Simulation summary

When Ti3GaAl2 [C2/m] is calculated with r²SCAN, the a-axis length is 8.992 Å, the cell length b is 3.959 Å, the c-axis length is 5.657 Å, the mass density is 4.671 g cm⁻³, the mean nearest-neighbour distance is 2.797 Å and the cell angle beta (conventional cell) is 109.3 °.
We ran r2SCAN+D3(BJ) on a substitutional sodium impurity at the magnesium site (site 1 of 2) in SnMgO2 [Fmm2] (16.7% Na-doped) and found that its a-axis length is 5.446 Å, its cell length b is 16.25 Å, its c-axis length is 9.245 Å, its mean dopant–neighbour distance over the 4 closest atoms is 2.213 Å and its volumetric strain based on volume per atom is 2.327 %.
We ran r²SCAN on Sr3Pd [Cmcm] and found that its a-axis length is 4.281 Å, its cell length b is 14.15 Å and its c-axis length is 10.46 Å.
When weberite-type calcium pyroantimonate is calculated with HSE, the a-axis length is 7.302 Å, the cell length b is 10.22 Å and the c-axis length is 7.477 Å. Measurements on it find a = 7.304, b = 10.225, c = 7.461 Å (298 K, powder X-ray diffraction, on the paper's own axes).